First-principles data

At the r²SCAN+rVV10 level, BaCuAgO2 in C2/c shows a computed energy gap of 2.17 eV. At the DFT-PBEsol level, Ca3P2 in #164 shows an atomic volume of 25.2 Å^3/atom. According to r²SCAN+rVV10, Ni2LaAs2 in #69 has a DOS within ~0.4 eV of E_F of 0.495 states/eV per atom. At the DFT (r2SCAN) level, AuNiMg2 in #225 shows a calculated density of 8.141 g/cc, an average nearest-neighbor distance of 2.721 angstrom, a cell length a of 6.285 angstrom and an average distance from the Au site to its 8 nearest neighbors of 2.721 angstrom. At the evGW0@r²SCAN level, Au2BaSiTe3Se in #1 (+1.6% uniaxial strain along [100], other dimensions held) shows a computed minimum direct band gap of 1.752 eV. At the DFT-PBEsol level, CaLaIrRuSn2 in Pmm2 shows an atomic volume of 23.6 Å^3/atom. At the r²SCAN+D3(BJ) level, Cs2H4AsP in Imm2 shows a formation enthalpy of -0.37 eV/atom. At the TM level, HfTe in #187 shows a DOS within ~0.2 eV of E_F of 0.118 states/eV per atom. According to DFT (LDA), BCl in #137 (at 1 GPa) has a softest optical mode frequency at q = 0 (negative if unstable) of -38.70 cm⁻¹. According to B1WC, MoO3 in #173 has a computed energy gap of 3.59 eV. In experiments on MoO3 (orthorhombic alpha-MoO3, Pnma), the band gap is 3.2 eV. At the DFT-PBEsol level, CdAu2 in #71 shows a transverse sound velocity v_t of the polycrystalline aggregate of 1.237 km/s and a Debye temperature from elastic constants of 160.1 K. According to PET-OMAD-S (machine-learned potential), AgSnSr2N in #123 has a G_Hill of 28.44 GPa, a VRH Young's modulus of 71.80 GPa, an elastic stiffness coefficient c11 of 93.15 GPa, an elastic stiffness coefficient c12 of 16.77 GPa, an elastic stiffness coefficient c13 of 33.41 GPa and an elastic stiffness coefficient c33 of 103.4 GPa. According to DFT (r2SCAN), stannite CdAg2GeSe4 has an atomic volume of 26.4 Å^3/atom. According to PET-OMAD-S (machine-learned potential), SnAlCuSe4 in #82 (+2% biaxial strain in the (001) plane, other dimensions held) (remark: without LO-TO splitting) has a highest optical phonon frequency at Γ of 331 cm⁻¹. At the AM05 level, Al2SrBa2As4 in #12 (remark: doubtful: it includes the strain energy of another functional's geometry) shows a formation enthalpy of -0.91 eV/atom. According to r²SCAN+rVV10, TaNiAl in P-6m2 (remark: doubtful: it includes the strain energy of another functional's geometry) has a formation enthalpy of -0.31 eV/atom.